Simulation summary

1. PdZr2H2, (100) film, thickness ~8 Å, O replacing the outermost H atoms: HSE06 work function 3.61 eV
2. rhombohedral NiCo2Ru [R3m], (11-20) surface plane, 5.1 Å thick layer: HSE06 (remark: doubtful: the run may have ended in a false, metastable or unconverged electronic or spin state) work function 4.31 eV
3. orthorhombic AlZn2Cu [Pmmn], (100) surface plane, 4.3 Å thick layer: r²SCAN+rVV10 (remark: doubtful) work function 4.59 eV
4. tetragonal Pt3Ti [I4/mmm], (100) surface plane, 9.7 Å thick layer: HISS work function 4.67 eV [measured: Pt3Ti (Pm-3m): work function = 5.02 eV (single crystal, (111) face, ultraviolet photoelectron spectroscopy)]
5. tetragonal AgCaBa4 [P4/mmm], (110) surface plane, 8.7 Å thick layer: HISS work function 2.33 eV
6. rhombohedral Al2B2P3Sb [R3m], (11-20) surface plane, 5.5 Å thick layer: HLE17 work function 6.02 eV
7. hexagonal Ru3V [P63/mmc], (0001) surface plane, 4.2 Å thick layer: r²SCAN+SOC work function 4.70 eV
8. monoclinic AgBrCl [Cm], sheet, layer number N = 1: r²SCAN (remark: doubtful) work function 6.48 eV
9. tetragonal NiYP2 [I-4m2], (100) surface plane, 3.8 Å thick layer: PBEsol work function 4.01 eV
10. monoclinic W4NbS10 [Cm], sheet, layer number N = 1: rev-vdW-DF2 work function 5.89 eV
11. Ru4RhPt3 [P4mm], (110) surface, 9.5 Å film: r²SCAN work function 5.18 eV
12. orthorhombic Mo5Nb6Ge [Immm], (001) surface plane, 20.3 Å thick layer: PBEsol work function 4.81 eV
13. WReS3Se [Cm], sheet, 2 layers: r²SCAN+D3(BJ) (remark: doubtful) work function 4.11 eV
14. trigonal AlGa2Pt2 [P-3m1], (10-10) surface plane, 11.0 Å thick layer: MS-PBEl work function 4.76 eV
15. trigonal AlInPt4Y2 [P-3m1], (10-10) surface plane, 11.5 Å thick layer: HSE06 work function 3.69 eV
16. Co3V, (0001) film, slab thickness of about 14 Å: r²SCAN (remark: doubtful) work function 5.01 eV